Computed values

We ran PBEsol on Ti2Nb3CrN6 (P3m1) and found that its density of states within about 0.4 eV of the Fermi level is 0.431 states/eV per atom, its spin polarisation near the Fermi level is -0.33 % and its largest spin moment on one atom is 2.180 μB.

We ran PBEsol on SrCaF4 (R-3m) and found that its lowest optical phonon at the zone centre (negative if imaginary) is 115.4 cm⁻¹.

When BaSnPCl (R3m) is calculated with revTPSS, the mean electron mass is 0.49 m_e.

When CdZnAl4O8 (F-43m) is calculated with PBEsol, the density is 4.883 g/cm³, the mean distance to the nearest neighbour is 1.940 Å, the lattice constant a is 8.256 Å and the mean distance from the Al site to its 6 nearest neighbours is 1.932 Å.

When Cu2VOF4 (Cmcm) is calculated with PBE+U, the volume is 13.5 Å³/atom.

We ran PBEsol on Ni2Cu3Al2 (R3m) ((0001)-plane biaxial strain: -1%) and found that its density of states within about 0.2 eV of the Fermi level is 0.484 states/eV per atom and its energy relative to the unstrained cell is 2.931 meV/atom.

When Y5Si3B (P63/mcm) is calculated with PET-MAD-S 1.6 (machine-learned potential) (remark: without LO-TO splitting), the top optical phonon is 414 cm-1.

When defect chalcopyrite CdAl2Se4 (I-4) (+1.6% biaxial strain in the (001) plane) is calculated with PBEsol, the volume is 25.6 Å³/atom. Experiment gives unstrained CdAl2Se4 (I-4) a volume of 25.20 Å³/atom (diffraction).

When Hg3Zn5S8 (P3m1) ((0001)-plane biaxial strain: +1%) is calculated with MACE-MPA-0 (machine-learned potential), the volume is 22.9 Å³/atom.

When TiHfSi4 (F222) is calculated with PET-OMAD-S (machine-learned potential), the shear modulus (Hill average) is 90.99 GPa and the Young's modulus (Hill average) is 222.5 GPa.

We ran r2SCAN on MgAl2 (P-3m1) (keeping the CdAl2 lattice) and found that its mean Fermi velocity is 12.26 10⁵ m/s.

When SnZnO2 (P4mm) is calculated with PBE+D3(BJ), the volume is 16.7 Å³/atom.